PET-OMAD-S+D3(BJ) (machine-learned potential) predicts that FeGa3 (iron trigallide) (No. 136) ((001)-plane biaxial strain: +1%) has a cell volume per atom of 15 Å³/atom. When unstrained FeGa3 (P42/mnm) is measured, the volume is 16.12 Å³/atom (diffraction). RPBE predicts that HfNi2Si2 (No. 139) ((100)-plane biaxial strain: +2%) has a computed band gap of 0.0 eV. r2SCAN predicts that RbBa4Sb3O (No. 140) (remark: doubtful: it includes the strain energy of another functional's geometry) has a ΔE_f of -1.5 eV per atom. LDA gives Fe3NiB2 (No. 63) ((001)-plane biaxial strain: +1%) a magnetization M of 1.1 μB per atom. RPBE predicts that BaSiO3 (barium metasilicate) (No. 38) ((001)-plane biaxial strain: -1%) has a strain energy of 1.814 meV/atom and a mean in-plane stress σ_∥ (positive = tensile) of -2.108 GPa. PBE gives a 2D form of Ge2NCl (strained -1% along both in-plane axes) an EA of 4.1 eV. LDA gives Ru2CoNi (No. 123) a magnetization M of 0.3 μB per atom. r2SCAN+SOC predicts that a 2D form of HfSe2 (hafnium(IV) selenide) (strained +0.5% along both in-plane axes) has an ionization energy of 6.6 eV. SCAN predicts that perovskite KCoF3 (Pm-3m) has a computed band gap of 0.0 eV. PBEsol gives In4Ga2As3Sb3 (No. 5) a computed band gap of 0.0 eV. PET-MAD-S 1.6 (machine-learned potential) gives SnSi4C5 (No. 82) a wavenumber of the lowest-lying optical phonon at the Brillouin zone centre (negative if imaginary) of 230.7 cm-1. PBE predicts that Ca2Cu3O5 (No. 71) has a cell volume per atom of 12 Å³/atom.